First-principles data

SiCl4 in C2/c; HSE06+D3; calculated density 1.804 g cm⁻³; average nearest-neighbor distance 2.016 Å; length of lattice vector a 11.65 Å; ∠(a, c) of the conventional cell 118.0 °; average distance from the Cl site to its first coordination shell 2.016 Å; vs measured: SiCl4 (phase not stated): density 1.9 g/cm³ (176 K, solid)
C14H12F4I2N2 in P21/c; LDA; V/N 11 Å³ per atom; vs measured: volume 12.43 Å³/atom (123 K, diffraction)
W3MoS8 (tungsten molybdenum sulfide) in Imm2, ε_biax = -1% in the (010) plane; GFN1-xTB (tight binding) (remark: doubtful: it relaxed to a cell whose proportions differ from the given one's by over 8%); electron band mass 1.40 m_e
Co6ZnGe (cobalt zinc germanide) in P4/mmm, ferromagnetic configuration; PBEsol; calculated electronic band gap 0.0 eV
Sr2SiCN4 in C2/m, ε_biax = -0.8% in the (001) plane; WC; calculated electronic band gap 1.4 eV
Ti5Ge3Se in P63/mcm; r²SCAN; calculated density 6.178 g cm⁻³; average nearest-neighbor distance 2.585 Å; length of lattice vector a 7.751 Å; c 5.540 Å; average Se-site bond length (6 nearest neighbors) 2.517 Å
L12 Fe3Pt in Pm-3m; BEEF-vdW; near-Fermi-level density of states (DOS, window half-width ≈ 0.2 eV) 1.069 states/eV per atom; mean Fermi speed 2.888 10⁵ m/s; spin polarization near the Fermi level -73.61 %; elastic modulus C11 174.4 GPa; elastic modulus C12 178.1 GPa; elastic modulus C13 161.9 GPa
TiCo2Si6 (titanium cobalt silicide) in P-3m1; HSE06; near-Fermi-level density of states (DOS, window half-width ≈ 0.2 eV) 0.255 states/eV per atom